Simulation summary

NdNi2Sb2 [P4/nmm], (100) surface, 4.4 Å film
functional: PBEsol
remark: doubtful: the result may have an error that comes from the set-up or the analysis
largest local magnetic moment (spin contribution): 3.193 μ_B

α-MoNiO4, Zn_Ni (site 2 of 2), 1-in-4 replacement
functional: PBEsol
total magnetic moment per cell: 5.999 μ_B
largest local magnetic moment (spin contribution): 1.505 μ_B

orthorhombic La2MgSr8Ba [Imm2, No. 44]
functional: r2SCAN+SOC
remark: doubtful: it includes the strain energy of another functional's geometry
formation energy referenced to the Amm2 phases of BaSr4La and Sr4MgLa: 8.323 meV atom⁻¹

Sn4Cu2Ag, (10-11) slab, ~7 Å thick, indexed on the ordered crystal's axes
functional: optB86b-vdW
work function Φ: 4.3 eV

hexagonal Au3Rh2Y3 [P-62m, No. 189]
functional: MACE-MPA-0 (machine-learned potential)
remark: without LO-TO splitting
highest-frequency Γ mode without LO–TO splitting: 167 cm-1

hexagonal Al3Cu3Ni2 [P-62m, No. 189], Zn_Al, 1-in-9 replacement
functional: LDA
near-Fermi-level density of states (DOS, window half-width ≈ 0.4 eV): 0.325 states/eV per atom

monoclinic Cd2P3I [C2/c, No. 15]
functional: HISS
calculated max. energy gap near EF: 2.180 eV
calculated occupied-unoccupied gap: 2.180 eV
experiment: band gap = 1.74 eV (powder)

orthorhombic Pd2B [Pnnm, No. 58], (110) surface, slab thickness = 13.8 Å
functional: r²SCAN
average nearest-neighbour interatomic distance: 2.093 Å
slab thickness between the outermost nuclei: 12.94 Å
shortest interatomic contact: 2.045 Å

Sr2RuPt3Ge4 [P-4m2], neutral Sr-on-Pt antisite (5-fold site), 30-atom cell
functional: HSE06
near-Fermi-level density of states (DOS, window half-width ≈ 0.4 eV): 0.296 states/eV per atom

tetragonal InPd6Zr [P4/mmm, No. 123], Hf_Zr, 1-in-4 replacement
functional: PBEsol
substitution energy E_sub: -0.2 eV

hexagonal Al3RhNb2 [P6_3/mmc, No. 194]
functional: PBEsol
near-Fermi-level density of states (DOS, window half-width ≈ 0.4 eV): 0.579 states/eV per atom

Ca4Sr8Ba, (100) slab, about 7 Å thick, orientation given in the ordered crystal's axes, with sodium in place of the outermost calcium
functional: r²SCAN
work function Φ: 2.6 eV

orthorhombic CuCa2O3 [Immm, No. 71], Cd_Ca, 1-in-10 replacement
functional: r²SCAN
substitution energy E_sub: 4.3 eV

NiAs-type NbS, (10-10) surface, slab thickness = 14.1 Å
functional: mBEEF
remark: doubtful: it includes the strain energy of another functional's geometry
surface formation energy: 0.7 J m-2

monoclinic NbAlO4 [P2/c, No. 13]
functional: HSE06
calculated max. energy gap near EF: 4.753 eV
calculated occupied-unoccupied gap: 4.753 eV

cubic AlFeMn2 [F-43m, No. 216], Mn_Fe^{0}, periodic cell with 32 atoms
functional: r²SCAN
near-Fermi-level density of states (DOS, window half-width ≈ 0.4 eV): 0.806 states/eV per atom
spin polarization near the Fermi level: -50.10 %

tetragonal CuBi2O4 [I4/mmm, No. 139], In_Cu, 1-in-5 replacement
functional: BEEF-vdW
remark: doubtful: it includes the strain energy of another functional's geometry
substitution energy E_sub: -1.1 eV

LiCo6Ge6 [P6/mmm]
functional: HSE06
calculated VBM–CBM gap: 0.0 eV

RbNa2SbO4 [I-42m]
functional: r2SCAN+D3(BJ)-ATM
electron effective mass: 0.46 m₀

monoclinic Cu8Pt2Rh [C2/m, No. 12]
functional: HISS
near-Fermi-level density of states (DOS, window half-width ≈ 0.4 eV): 0.230 states/eV per atom

triclinic Sn2Cd2Pb4AsTe7 [P1, No. 1], near configuration
functional: PBEsol
remark: doubtful: the reference from which the result counts may be unsound
E_int of the pair (< 0 for attraction): 0.095 eV

hexagonal SnZr4C2Se [P-6m2, No. 187], (11-20) surface, slab thickness = 6.8 Å
functional: PBEsol
near-Fermi-level density of states (DOS, window half-width ≈ 0.2 eV): 0.675 states/eV per atom

orthorhombic Ni5ZrB2 [Immm, No. 71], (100) surface, slab thickness = 5.1 Å
functional: PBEsol
work function Φ: 4.6 eV

monoclinic Al2InNiRh2Hf3 [Cm, No. 8], v_Hf^{0} (site 2 of 2), periodic cell with 27 atoms
functional: r²SCAN
avg. 1NN radial relaxation around the defect (+ outward, − inward): -0.051 Å
largest atomic shift in the host crystal: 0.422 Å

InAl3P2As2 [Cm], (010) surface, 6.0 Å film
functional: r2SCAN+D3(BJ)
electron affinity χ: 4.8 eV

tetragonal RhMo2V3 [P4/mmm, No. 123]
functional: PBEsol
lowest zone-center optical phonon frequency (negative if imaginary): 85.94 cm-1

Heusler GaNi2Sc, v_Ni^{0}, supercell size: 32 atoms, reference: pure elements
functional: LDA
remark: doubtful: it includes the strain energy of another functional's geometry
E_form: 0.7 eV

rhombohedral La2AsTe [R-3m, No. 166]
functional: PET-OMAD-S (machine-learned potential)
c44: 47.00 GPa
Voigt-Reuss-Hill Poisson ratio ν_VRH: 0.348
longitudinal sound speed in the polycrystalline material: 3.801 km/s
shear sound speed (polycrystalline): 1.835 km/s
Debye temperature ΘD from the average sound velocity: 195.9 K

monoclinic Mo3W2S2Se8 [Cm, No. 8], two-dimensional (2D) nanosheet, 1 ML
functional: HSE06+D3(BJ)
calculated min. direct gap: 1.965 eV
mh* (harmonic average over directions): 0.467 m₀

chalcopyrite MgSiP2 [I-42d, No. 122], Na_Mg, 1-in-16 replacement
functional: BEEF-vdW
remark: doubtful: the moment doesn't fit the electron count, so bands are partly filled on this k-mesh
total magnetic moment per cell: 0.744 μ_B
largest local magnetic moment (spin contribution): 0.059 μ_B

SrMnNiGe2 [I-4m2], (100) surface, 6.2 Å film
functional: HSE06
remark: doubtful
work function Φ: 3.5 eV

monoclinic Pd2Pt5Mg [C2/m, No. 12], Ni_Pd, 1-in-8 replacement
functional: AM05
near-Fermi-level density of states (DOS, window half-width ≈ 0.4 eV): 1.048 states/eV per atom